[r²SCAN] La2PdAgGe2 in P-6m2, no. 187, (11-20) facet, 4.4 Å slab: electronic density of states near the Fermi level (within about 0.2 eV) = 0.962 states/eV per atom
[PBEsol] YMn2B2 in I4/mmm, no. 139: electronic density of states near the Fermi level (within about 0.4 eV) = 0.739 states/eV per atom, spin polarization P close to the Fermi level = 27.92 %, maximum site-projected spin moment = 0.834 μB
[MS-PBEl] MgTiAu4 in Cmmm, no. 65, (010) facet, 12.9 Å slab (remark: doubtful: it includes the strain energy of another functional's geometry): surface energy per unit area = 1.67 J/m2
[PBEsol] La3Pt2Si4 in C2/m, no. 12: electronic density of states near the Fermi level (within about 0.2 eV) = 0.580 states/eV per atom, G_Hill = 49.94 GPa, Young's modulus (Voigt–Reuss–Hill average) = 129.1 GPa, polycrystalline Poisson's ratio ν (Hill average) = 0.293, aggregate compressional wave velocity VP = 4.654 km s⁻¹, polycrystalline shear wave velocity = 2.518 km s⁻¹
[PET-OMAD-S+D3(BJ) (machine-learned potential)] GaAlSeS in P3m1, no. 156: elastic modulus C44 = 13.66 GPa, polycrystalline Poisson's ratio ν (Hill average) = 0.282
[PBEsol] CaTiN2 in Pmmn, (100) surface, 9.0 Å film: ionisation energy = 3.68 eV
[PBEsol] thulium monosulphide (TmS) in Fm-3m, no. 225: average electron speed at the Fermi level = 0.430 10⁵ m/s, spin polarization P close to the Fermi level = -96.33 %, maximum site-projected spin moment = 1.214 μB; vs experiment: ordered moment = 4 μB (powder, for Tm, 1.7 K, neutron diffraction)
[r²SCAN] LaIr3Pt2 in P6/mmm, no. 191, Au dopant on a Pt site, sublattice concentration 1/12: substitutional energy = 0.61 eV
[PBEsol] BaCaAg2As2 in P-3m1, no. 164, Pb dopant on an Ag site, sublattice concentration 1/8 (remark: doubtful): net magnetic moment of the simulation cell (spin only) = 0.332 μB, maximum site-projected spin moment = 0.044 μB
[HSE12s] Sr3Cr2O8 in C2, no. 5, neutral vacancy on the Sr sublattice (8-fold site), 26 atoms per supercell: theoretical energy gap between occupied and unoccupied states = 2.918 eV, net magnetic moment of the simulation cell (spin only) = 2 μB, maximum site-projected spin moment = 1.019 μB
[PBEsol] Sr2MnFeO6 in P4/mmm, no. 123, neutral vacancy on the Mn sublattice, 40 atoms per supercell, pure elements as reference: ΔEf = 6.48 eV
[EAM (force field)] Fe6CoNi5Pt2 in Amm2, no. 38: cell volume per atom = 11.5 Å³/atom